Ce3Co2Zn2 [C2/m], at 9 GPa | r2SCAN | length of lattice vector a 10.91 Å | b lattice parameter 3.180 Å | cell parameter along the c axis 7.330 Å | density ρ 9.023 g cm⁻³ | nearest-neighbor distance averaged over all atoms 2.509 Å | shortest Ce–X distance (X in the first shell) 2.580 Å
BaCa2Sn4 [Immm] | PBEsol | length of lattice vector a 4.498 Å | b lattice parameter 4.839 Å | cell parameter along the c axis 20.31 Å | density ρ 5.200 g cm⁻³ | nearest-neighbor distance averaged over all atoms 3.068 Å
Sr2NiO2Br2 [I4/mmm], no spin | rev-vdW-DF2 | length of lattice vector a 3.905 Å | cell parameter along the c axis 17.96 Å | density ρ 5.163 g cm⁻³ | nearest-neighbor distance averaged over all atoms 2.473 Å
Ag3NbS3Se [R3m] | PBEsol | length of lattice vector a 8.526 Å | cell parameter along the c axis 10.10 Å | density ρ 4.634 g cm⁻³ | nearest-neighbor distance averaged over all atoms 2.407 Å
Pt6ZnSb [P4/mmm] | r2SCAN | length of lattice vector a 3.968 Å | cell parameter along the c axis 7.963 Å | density ρ 17.98 g cm⁻³ | nearest-neighbor distance averaged over all atoms 2.768 Å | shortest Zn–X distance (X in the first shell) 2.756 Å | maximum distance from Zn to its first-shell neighbors 2.806 Å
Mn3Ge [P63/mmc], at 16 GPa | PBEsol | length of lattice vector a 4.973 Å | cell parameter along the c axis 4.022 Å | density ρ 9.152 g cm⁻³ | nearest-neighbor distance averaged over all atoms 2.433 Å | shortest Ge–X distance (X in the first shell) 2.487 Å | maximum distance from Ge to its first-shell neighbors 2.495 Å [experiment: Mn3Ge (D0_19, P63/mmc) at ambient pressure: a = 5.347 Å (composition Mn3.4Ge)]
Y3Ni4Si4 [Immm] | PBE | length of lattice vector a 4.029 Å | b lattice parameter 6.583 Å | cell parameter along the c axis 13.28 Å
MoWCoNi2Si4 [C2], at 12 GPa | r2SCAN | length of lattice vector a 6.570 Å | b lattice parameter 11.95 Å | cell parameter along the c axis 6.574 Å | density ρ 7.974 g cm⁻³ | nearest-neighbor distance averaged over all atoms 2.287 Å | shortest Co–X distance (X in the first shell) 2.238 Å
gallia (Ga2O3) [Pnma], +0.75% uniaxial strain along [100] | r2SCAN+D3(BJ) | length of lattice vector a 5.605 Å | b lattice parameter 2.911 Å | cell parameter along the c axis 13.91 Å | density ρ 5.487 g cm⁻³ | nearest-neighbor distance averaged over all atoms 1.871 Å | shortest Ga–X distance (X in the first shell) 1.846 Å [experiment: unstrained Ga2O3 (α, corundum, R-3c): density = 6.4666 g/cm³]
Mn2Ni4PtPd [Pmmm], +1.5% biaxial strain in the (001) plane | r2SCAN | length of lattice vector a 3.728 Å | b lattice parameter 3.751 Å | cell parameter along the c axis 7.257 Å | density ρ 10.57 g cm⁻³ | nearest-neighbor distance averaged over all atoms 2.600 Å | shortest Pd–X distance (X in the first shell) 2.601 Å
MgHg3S2Se2 [Fmm2] | PBEsol | length of lattice vector a 8.421 Å | b lattice parameter 8.424 Å | cell parameter along the c axis 11.92 Å | density ρ 6.664 g cm⁻³ | nearest-neighbor distance averaged over all atoms 2.525 Å
Si6CSn4Ge [P1], at 4 GPa | r2SCAN | length of lattice vector a 5.545 Å | b lattice parameter 6.785 Å | cell parameter along the c axis 7.897 Å | density ρ 4.696 g cm⁻³ | nearest-neighbor distance averaged over all atoms 2.247 Å | shortest Si–X distance (X in the first shell) 1.938 Å
KSmSe2 [R-3m] | PBEsol | length of lattice vector a 4.273 Å | cell parameter along the c axis 22.47 Å | density ρ 4.871 g cm⁻³ | nearest-neighbor distance averaged over all atoms 3.010 Å | shortest K–X distance (X in the first shell) 3.303 Å | maximum distance from K to its first-shell neighbors 3.303 Å
Cr2CdC [Cm], spins parallel | PBEsol | length of lattice vector a 4.966 Å | b lattice parameter 2.868 Å | cell parameter along the c axis 6.914 Å | density ρ 7.935 g cm⁻³ | nearest-neighbor distance averaged over all atoms 2.172 Å
TiSn3O8 [Immm], -1% biaxial strain in the (001) plane | HSE06 | length of lattice vector a 6.213 Å | b lattice parameter 6.594 Å | cell parameter along the c axis 6.701 Å | density ρ 6.436 g cm⁻³ | nearest-neighbor distance averaged over all atoms 1.983 Å | shortest Ti–X distance (X in the first shell) 1.960 Å
Mg4Sc5Ni [P4/mmm], +2% uniaxial strain along [001] | r2SCAN | length of lattice vector a 3.201 Å | cell parameter along the c axis 21.48 Å | density ρ 2.873 g cm⁻³ | nearest-neighbor distance averaged over all atoms 3.056 Å | shortest Sc–X distance (X in the first shell) 2.717 Å | maximum distance from Sc to its first-shell neighbors 3.284 Å
C8H18N4O6 [P21/c] | r2SCAN+D3(BJ) | length of lattice vector a 7.711 Å | b lattice parameter 6.346 Å | cell parameter along the c axis 12.95 Å | density ρ 1.520 g cm⁻³ | nearest-neighbor distance averaged over all atoms 1.127 Å | angle β between the conventional lattice vectors a and c 113.5 degrees [experiment: a = 7.74, b = 6.44, c = 13.54 Å (150 K, neutron diffraction structure, on the paper's own axes)]
Mg2FeO4 [Cmmm], spins parallel | PBEsol | length of lattice vector a 5.946 Å | b lattice parameter 8.255 Å | cell parameter along the c axis 2.882 Å | density ρ 3.955 g cm⁻³ | nearest-neighbor distance averaged over all atoms 1.945 Å
V4Pd4AgAu3 [C2], +0.5% biaxial strain in the (001) plane | PBEsol (remark: doubtful) | length of lattice vector a 9.171 Å | b lattice parameter 8.282 Å | cell parameter along the c axis 4.730 Å | density ρ 12.50 g cm⁻³ | nearest-neighbor distance averaged over all atoms 2.698 Å | shortest V–X distance (X in the first shell) 2.696 Å
MoCr2C [Cmcm], -0.75% uniaxial strain along [100] | r2SCAN | length of lattice vector a 2.908 Å | b lattice parameter 8.548 Å | cell parameter along the c axis 6.728 Å | density ρ 8.418 g cm⁻³ | nearest-neighbor distance averaged over all atoms 2.125 Å | shortest Mo–X distance (X in the first shell) 2.281 Å
ordered Cs0.5Rb0.5VN2 [F-43m] | HSE06 | length of lattice vector a 8.244 Å | density ρ 4.462 g cm⁻³ | nearest-neighbor distance averaged over all atoms 2.192 Å | shortest Cs–X distance (X in the first shell) 3.418 Å | maximum distance from Cs to its first-shell neighbors 3.570 Å
ordered PbCdSe0.5Te1.5 [Pmm2] | r2SCAN | length of lattice vector a 4.384 Å | b lattice parameter 6.276 Å | cell parameter along the c axis 8.769 Å | density ρ 7.577 g cm⁻³ | nearest-neighbor distance averaged over all atoms 3.019 Å
CH7N7O4 [Pc], +0.75% biaxial strain in the (001) plane | HSE06+D3 | length of lattice vector a 3.503 Å | b lattice parameter 7.332 Å | cell parameter along the c axis 13.63 Å | density ρ 1.722 g cm⁻³ | nearest-neighbor distance averaged over all atoms 1.114 Å | shortest N–X distance (X in the first shell) 1.006 Å [experiment: CH7N7O4 (Pc): a = 3.599 Å (single crystal, 293 K, single-crystal X-ray diffraction, on the paper's own axes)]
ordered CsCaAs0.25P0.25Sb0.5 [Aem2], at 3 GPa | r2SCAN | length of lattice vector a 10.22 Å | b lattice parameter 10.22 Å | cell parameter along the c axis 16.41 Å | density ρ 4.035 g cm⁻³ | nearest-neighbor distance averaged over all atoms 3.146 Å | shortest Cs–X distance (X in the first shell) 3.596 Å